DFT results

Formula, Space group, System, experiment, Theory, V/N [Å³ per atom]
rhombohedral Rb₂SeCl₃I₃, R3m, 6 GPa, -, SevenNet-0 (machine-learned potential), 28
Ta5TiC6, Cmmm, -1.5% uniaxial strain along [100], -, PET-MAD-S 1.6 (machine-learned potential), 11
cubic MoBaO₃, -, +2% equibiaxial strain in (110), -, DFT (r2SCAN), 14
trigonal Hf₃WSe₅Te₃, P3m1, -, -, rVV10, 26
chalcopyrite InLiTe₂, -, +3% equibiaxial strain in (001), -, DFT (PBEsol), 34
tetragonal NiSi₃P₄, I4̄2m, +0.75% equibiaxial strain in (110), unstrained NiSi3P4 (I-42m): volume = 17.22 Å³/atom (diffraction), DFT (PBEsol), 17
orthorhombic VCrSe₄, Imma, 1 GPa, -, MACE-MPA-0 (machine-learned potential), 21
tetragonal Ti₂Y₂O₅S₂, I4/mmm, 4 GPa, -, DFT (PBEsol), 14
Mg2TiGeO6, R3, -, -, DFT (LDA), 10
MnMoH, P3m1, -, -, DFT (LDA), 9
tetragonal MnGe₄Se₂Te₃, I4mm, -, -, PET-OMat-S (machine-learned potential), 25
NiAs-type CrSb, P6₃/mmc, -, volume = 19.88 Å³/atom (diffraction), DFT (PBE), 21
monoclinic Sn₂CdZn₃O₈, Pm, uniaxially strained by -3.6% along [001], -, PET-OMAD-S+D3(BJ) (machine-learned potential), 12
hexagonal WSeTe, P6₃mc, -, -, r²SCAN+rVV10, 23
rock-salt InTe, -, -, volume = 29.22 Å³/atom (diffraction), DFT (r2SCAN), 30
orthorhombic BiAlAg₆, Pmm2, -, -, DFT (PBE), 19
trigonal Ga₂InPAs₂, P3m1, -, -, PBE+D3, 24
rhombohedral Cd₄S₂SeTe, R3m, -1% equibiaxial strain in (0001), -, Stillinger-Weber (force field), 27
trigonal Ga₂BaSi₂O₈, P3̄, -, Ga2BaSi2O8 (C2/c): volume = 14.66 Å³/atom (diffraction), SevenNet-l3i5 (machine-learned potential), 16
rhombohedral ordered AlP₀.₆As₀.₄, R3m, uniaxially strained by +1% along [0001], -, MACE-MPA-0 (machine-learned potential), 22
hexagonal B₂NP, P6̄m2, -, -, rev-vdW-DF2, 13
In2Al3P2As3, R3m, -1% biaxial strain in the (11-20) plane, -, MACE-MPA-0 (machine-learned potential), 24
Cs2NaAlCl6, Fm-3m, -2% biaxial strain in the (001) plane, -, PBE+D3(BJ), 26
TiTa, Cmmm, -, -, EAM (force field), 18
orthorhombic ZrSi₂O₆, C222, +3% equibiaxial strain in (001), -, rigid-ion Morse (force field), 18
cubic InAuK₂Cl₆, Fm3̄m, -, -, DFT (r2SCAN), 28
monoclinic GeAs₂S₂Te₂, Cm, 4 GPa, -, DFT (LDA), 22
cubic TaSrSbO₆, F4̄3m, -, -, LDA+U, 13
monoclinic Sn₂Cu₃Ag₃, Pm, uniaxially strained by +1% along [100], -, DFT (PBE), 17
HfZr3S8, P1, -, -, CHGNet 0.3.0 (machine-learned potential), 21
L12 GaFe₃, -, -, volume = 12.45 Å³/atom (diffraction), MACE-MPA-0 (machine-learned potential), 12
Fe2GaAs, P21, -, -, MACE-MPA-0 (machine-learned potential), 13